First-principles data

Within HSE06, Ge2Sb4SeTe7 (Pm) is found to have a calculated smallest direct gap of 0.388 eV.
Within PBE0, scandium sulfide (Sc2S3) (Fddd) is found to have a calculated smallest direct gap of 2.715 eV and a median optical transition energy of 6.405 eV. Experiment gives it a band gap of 2.53 eV (powder, diffuse reflection spectroscopy).
Within HSE06@PBE, beta-SnSe (-1% uniaxial strain along [001]) is found to have a calculated smallest direct gap of 0.636 eV. As measured, unstrained SnSe (orthorhombic, Pnma) has a smallest direct gap of 1.2 eV (300 K).
Within HSE06, intermetallic UPtCu4 (F-43m) is found to have a calculated smallest direct gap of 0.634 eV and an orientationally averaged effective hole mass (harmonic average) of 2.018 m₀.
Within HSE06+D3, C10H8Br2F2Sb2Pt (P-1) is found to have a calculated smallest direct gap of 0.956 eV.
Within r2SCAN+D3(BJ), C8H10 (P21/c) (at 2 GPa) is found to have a calculated smallest direct gap of 4.321 eV.
A freestanding sheet of InGaSSe (+1.5% biaxial strain in its plane) was studied in GLLB-SC, where its calculated smallest direct gap equals 3.259 eV.
Within MS2, Ga2SnTe (I-42d) (+1.5% uniaxial strain along [100]) (remark: doubtful: the gap is so narrow that the bands may be crossed or inverted) is found to have a calculated smallest direct gap of 0.083 eV.
Within M05, 15R-ZnS is found to have a calculated smallest direct gap of 4.376 eV. Experimentally, ZnS (sphalerite, F-43m) has a band gap of 3.6 eV (at Γ).
Within HSE06+D3, CHI3 (P63) (at 8 GPa) is found to have a calculated smallest direct gap of 2.511 eV and an orientationally averaged effective hole mass (harmonic average) of 0.450 m₀.
In2AlTeSe2 (Cm) was studied in r2SCAN, where its calculated smallest direct gap equals 1.253 eV.
Within PBEsol, zinc mercury selenide (Zn3HgSe4) (Pmm2) is found to have a calculated smallest direct gap of 0.450 eV.